Simulation summary

| Crystal | Space group | System | Method | Remark | Result | experiment |
|---|---|---|---|---|---|---|
| AgCd3 | No. 225 | (111) facet | DFT (r2SCAN) | perhaps lowered by a distortion | surface energy 0.6 J/m2 | - |
| LiNi12O13 | No. 148 | - | DFT (r2SCAN) | - | largest atomic moment 1.55 μB; magnetisation 0.00 T; size of the spin polarisation at Fermi level 0.00 %; lead of parallel spins over the best other order -115 meV per magnetic atom | - |
| lime (CaO) | - | - | hybrid DFT (HSE06) | - | calculated band gap 5.3 eV | band gap = 7.0 eV |
| NdAu2Al2 | No. 129 | - | DFT (r2SCAN) | - | formation energy -0.8 eV/atom | - |
| La4Al3 | No. 139 | - | r2SCAN, from the optical spectrum | - | plasma energy of the free electrons 2.60 eV | - |
| tungsten dioxide | No. 194 | - | r2SCAN+U | - | shear modulus 54 GPa; Young's modulus 136 GPa | - |
| Ba2TiNbO6 | No. 225 | - | r2SCAN+rVV10 | - | spin polarisation of the current, negative for the minority spin 0.00 %; root-mean-square Fermi velocity 5.16 10⁵ m/s; lowest plasma frequency of any direction 3.48 eV; resistivity times mean free path 21.0 10⁻¹⁶ Ω m²; resistivity times mean free path, along the best axis 21.0 10⁻¹⁶ Ω m²; resistivity times mean free path, along the worst axis 21.0 10⁻¹⁶ Ω m² | - |
| GdScS3 | Pnma | - | DFT (r2SCAN) | - | calculated band gap 2.0 eV | band gap = 2.1 eV (optical band gap) |
| Se5S | No. 5 | temperature: 600, bands: hse06, carriers: holes, doping: 19 | AMSET without the carriers' screening of phonons (r2SCAN's bands fitted to HSE06's, with spin-orbit coupling) | - | rate at which polar phonons scatter holes in the pure crystal at 600 K 40.6 per ps; Seebeck coefficient with 10¹⁹ holes per cm³ at 600 K by AMSET 497 μV/K | - |
| germanium ditelluride | No. 122 | temperature: 300 | DFT (r2SCAN) | - | lattice thermal conductivity along c at 300 K by the Boltzmann equation in r2SCAN 1.90 W/(m K) | - |
| Na3SnBi2 | No. 69 | - | r2SCAN+rVV10 | - | volume 27 Å³/atom | - |
| Ag2GeO3 | P212121 | temperature: 300 | DFT (r2SCAN) | - | lattice thermal conductivity along c at 300 K by the Boltzmann equation in r2SCAN 1.49 W/(m K) | - |
| NdB2C | No. 166 | - | r2SCAN with the coupling to phonons | - | Sommerfeld coefficient γ in r2SCAN 3.85 mJ/(mol K²) | - |
| ZrIBr | No. 58 | - | DFT (r2SCAN) | - | net magnetic moment 0.0 μB/atom | - |
| NdOF | Pnma | (100) surface | r2SCAN+rVV10 | - | surface energy 1.1 J/m2 | - |
| SrLa4Pb2GeBi | No. 12 | (13-1) facet | DFT (r2SCAN) | - | surface energy 0.9 J/m2 | - |
| PdS2Cl6 | No. 2 | - | hybrid DFT (HSE06) | - | calculated least direct gap 2.86 eV | - |
| ZrTe2Se | No. 11 | - | r2SCAN+D4 | - | formation energy -1.0 eV/atom | - |
| LiTiWO4 | P4122 | - | r2SCANh | - | calculated band gap 0.0 eV | - |
| Cs2KFeF6 | No. 225 | - | r2SCAN, quasi-harmonic to first order | - | mean linear thermal expansion at 300 K by r2SCAN 26.4 10⁻⁶/K; mean Grüneisen parameter at 300 K by r2SCAN 1.51; thermal pressure coefficient at 300 K by r2SCAN 3.03 MPa/K | - |
| Cd4Mn5SbTe8 | No. 119 | (100) facet | r2SCAN+rVV10 | - | work function 5.4 eV | - |
| CuAuIn2Te4 | No. 82 | temperature: 300, mass of: Au, mass: 107.9 | Boltzmann equation in PET-MAD, on a structure that the potential relaxed and DFT didn't, with Au's mass set to 107.9 | - | mean width of the phonons, as a share of their frequency, at 300 K by the Boltzmann equation in a learned potential, with one element's mass changed 15.27 % | - |
| CsGe2Br5 | No. 1 | (01-2) facet | r2SCAN+rVV10 | - | surface energy 0.2 J/m2 | - |
| ordered MgSe0.75S0.25 | No. 160 | - | r2SCAN+rVV10 | - | volume 25 Å³/atom | - |